tetragonal VS2 (P42/mnm) was studied in DFT (LDA), where its density of states within about 0.2 eV of the Fermi level equals 0.778 states/eV per atom.
trigonal RbPbIrH6 (P3m1) was studied in PET-OMAD-S (machine-learned potential), where its energy of formation equals -0.19 eV/atom.
Within DFT-HSE06, trigonal Sb2GaN2As (P3m1) (on the lattice of In2GaN2As) (remark: without LO-TO splitting) is found to have a top optical phonon of 497 cm-1.
Ba2CoAl (R3m) was studied in DFT-PBEsol, where its volume equals 33.6 Å³/atom.
Within PET-OMat-S (machine-learned potential), cubic AgBC4N4 (P-43m) is found to have a volume of 19.2 Å³/atom.
Within DFT-r2SCAN, KCuCl2 (R-3m) (+1% biaxial strain in the (0001) plane) is found to have a lowest optical phonon at the zone centre (negative if imaginary) of 87.52 cm⁻¹, a mean electronic relative permittivity of 2.229, a long-wavelength refractive index (mean over directions) of 1.493 and a birefringence (extraordinary less ordinary index) of 0.124.
Within DFT (LDA), A15 Mo3Al (Pm-3n) is found to have an energy of formation of -0.25 eV/atom.
rhombohedral CoNiGeSi3 (R3m) (+1.6% uniaxial strain along [0001]) was studied in DFT-HSE06, where its volume equals 13.1 Å³/atom.
rhombohedral K3Cu3As2 (R-3m) was studied in DFT-r2SCAN, where its lattice constant a equals 5.740 Å, its lattice constant c equals 20.54 Å, its density equals 3.892 g/cm³, its mean distance to the nearest neighbour equals 2.750 Å and its mean distance from K to its 14 nearest neighbours equals 3.551 Å.
Within HISS, tetragonal LiAgGa2Se4 (I-4) is found to have a bulk modulus of 49 GPa.
trigonal Sc2HfN3 (P-3m1) was studied in DFT-HSE06, where its density of states within about 0.2 eV of the Fermi level equals 0.147 states/eV per atom.
LiYSeTe (P3m1) was studied in DFT-r2SCAN, where its mean lattice thermal conductivity at 300 K equals 7.120 W/(m K), its lattice thermal conductivity across the c axis at 300 K equals 8.948 W/(m K), its lattice thermal conductivity along the c axis at 300 K equals 3.464 W/(m K) and its mean lattice thermal conductivity at 300 K with a single isotope of each element equals 7.271 W/(m K).
Rb2CuBr3Cl (Amm2) was studied in DFT-PBEsol (remark: not the ground state), where its energy of formation equals -1.29 eV/atom.
trigonal Mg3Cu3S4Te2 (P3m1) was studied in DFT-PBEsol, where its volume equals 21.9 Å³/atom.
Within DFT-PBEsol, orthorhombic Sn2HfSiO8 (Cmmm) is found to have a mean electron mass of 0.29 m_e.
trigonal CdZn2S3 (P3m1) (+0.8% biaxial strain in the (11-20) plane) was studied in DFT-PBEsol, where its lowest optical phonon at the zone centre (negative if imaginary) equals 47.37 cm⁻¹, its mean lattice thermal conductivity at 300 K equals 10.32 W/(m K), its lattice thermal conductivity across the c axis at 300 K equals 10.77 W/(m K), its lattice thermal conductivity along the c axis at 300 K equals 9.414 W/(m K) and its mean lattice thermal conductivity at 300 K with a single isotope of each element equals 10.87 W/(m K).
Within DFT-r2SCAN, orthorhombic TiNbPtAl5 (Pmm2) is found to have a density of 6.255 g/cm³, a mean distance to the nearest neighbour of 2.700 Å, a lattice constant a of 3.779 Å, a lattice constant b of 3.847 Å, a lattice constant c of 8.597 Å and a mean distance from the Nb site to its 12 nearest neighbours of 2.836 Å.
cubic Cu3SbS4 (P-43m) was studied in DFT-r2SCAN, where its energy of formation equals -0.33 eV/atom. When Cu3SbS4 (I-42m) is measured, the formation enthalpy is -248 kJ/mol (powder, 298 K, EMF).
tetragonal Ba2HgP2 (I4/mmm) was studied in DFT-HSE06, where its calculated band gap equals 0.87 eV.
rhombohedral Hg3ZnSTe3 (R3m) was studied in DFT-r2SCAN, where its volume equals 31.1 Å³/atom.
Within rMGGAC, rhombohedral LaAlO3 (R-3c) (+2.4% uniaxial strain along [1-100], other dimensions held) is found to have a calculated band gap of 4.27 eV. When unstrained LaAlO3 (perovskite, R-3c) is measured, the band gap is 5.6 eV.
tetragonal AuInTe2 (I-42d) was studied in DFT-r2SCAN, where its lowest optical phonon at the zone centre (negative if imaginary) equals 15.75 cm⁻¹.
Within AM05, tetragonal HfTaNb (I4mm) is found to have a volume of 18.8 Å³/atom.
Within DFT-r2SCAN, cubic MgTiPd2 (Fm-3m) is found to have a calculated band gap of 0.00 eV.
rhombohedral Cd2Hg2ZnSe5 (R3m) was studied in rMS-RPBEl (remark: doubtful: it includes the strain energy of another functional's geometry), where its energy of formation equals -0.39 eV/atom.
Within DFT-r2SCAN, brownmillerite Sr2In2O5 (Ima2) (+0.8% uniaxial strain along [100]) is found to have a static permittivity of 13.2.
trigonal SrPtSO6 (P312) was studied in MACE-MPA-0 (machine-learned potential), where its elastic constant C44 equals 39.91 GPa, its Poisson's ratio (Hill average) equals 0.285, its longitudinal speed of sound in a polycrystal equals 5.687 km/s, its transverse speed of sound in a polycrystal equals 3.119 km/s and its elastic Debye temperature equals 440.2 K.
Within DFT-HSE06, orthorhombic Cs2V2Br5Cl (Amm2) (remark: not the ground state) is found to have a calculated band gap of 3.41 eV.
tetragonal AgAu2In (P4/mmm) was studied in DFT-r2SCAN, where its elastic constant C13 equals 113.5 GPa, its elastic constant C33 equals 128.6 GPa, its elastic constant C44 equals 40.35 GPa, its Poisson's ratio (Hill average) equals 0.435, its longitudinal speed of sound in a polycrystal equals 3.096 km/s and its transverse speed of sound in a polycrystal equals 1.047 km/s.
cubic perovskite BaRuO3 (Pm-3m) was studied in DFT-PBEsol, where its volume equals 12.5 Å³/atom. Experiment gives BaRuO3 (R-3m) a volume of 13.78 Å³/atom (diffraction).
Within SevenNet-l3i5 (machine-learned potential), trigonal YScCu2Ge2 (P3m1) (remark: without LO-TO splitting) is found to have a top optical phonon of 208 cm-1.
Within DFT-HSE06, rhombohedral LiK2BiBr6 (R-3) (on the lattice of LiK2BiCl6) (remark: without LO-TO splitting) is found to have a top optical phonon of 282 cm-1.